Simulation summary

Compound & Space group & Case & Theory & Remark & Result & lab value \\
\hline
K$_{2}$Te$_{5}$ & C2/m, monoclinic & Te-site Sb (4-fold site), substituted fraction x = 1/20 & HSE06 & doubtful: the moment doesn't fit the electron count, so bands are partly filled on this k-mesh & calculated largest gap near E$_{F}$ 0.741 eV; calculated ε(lowest unoccupied) − ε(highest occupied) 0.000 eV; M$_{tot}$ per cell 0.750 Bohr magnetons; largest on-site spin moment 0.165 Bohr magnetons & - \\
zinc(II) selenide & - & Zn-site Cd, substituted fraction x = 1/27 & r2SCAN & - & calculated largest gap near E$_{F}$ 1.811 eV; calculated ε(lowest unoccupied) − ε(highest occupied) 1.811 eV & undoped ZnSe (F-43m): band gap 2.8 eV (bulk) \\
Sn4Si3Ge5 & P3m1 & neutral Si-on-Sn antisite (site 4 of 4), 36-atom cell & Hartree-Fock & - & calculated largest gap near E$_{F}$ 5.070 eV; calculated ε(lowest unoccupied) − ε(highest occupied) 5.070 eV & - \\
Ta$_{2}$LuYO$_{8}$ & C2, monoclinic & neutral O vacancy (site 4 of 4), calculated in a cell of 24 atoms & HSE06@PBE & - & calculated largest gap near E$_{F}$ 3.523 eV; calculated ε(lowest unoccupied) − ε(highest occupied) 2.357 eV & - \\
silicon dioxide & C2, monoclinic & Si-site C (site 1 of 4), x_C = 12.5% & DD-PBE0 & - & calculated largest gap near E$_{F}$ 11.21 eV; calculated ε(lowest unoccupied) − ε(highest occupied) 11.21 eV & undoped SiO2 (quartz, P3121): band gap 9.0 eV (approximate) \\
LuVO4 & C2/c & Au substituting for V, 1 in 4 & HSE06 & - & calculated largest gap near E$_{F}$ 2.644 eV; calculated ε(lowest unoccupied) − ε(highest occupied) 2.644 eV & undoped LuVO4 (I41/amd): band gap 3.8 eV (single crystal) \\
Ge$_{4}$SSe$_{3}$ & P2$_{1}$/m, monoclinic & - & DD-r²SCANH & - & calculated largest gap near E$_{F}$ 1.455 eV; calculated ε(lowest unoccupied) − ε(highest occupied) 1.455 eV & GeS0.25Se0.75 (alloy, Pnma): band gap 1.27 eV (nanostructure, diffuse reflectance) \\
TaLaBa$_{2}$O$_{6}$ & R$\bar{3}$, rhombohedral & Ba-site Hf, x_Hf = 12.5% & HSE06 & - & calculated largest gap near E$_{F}$ 3.973 eV; calculated ε(lowest unoccupied) − ε(highest occupied) 1.193 eV & - \\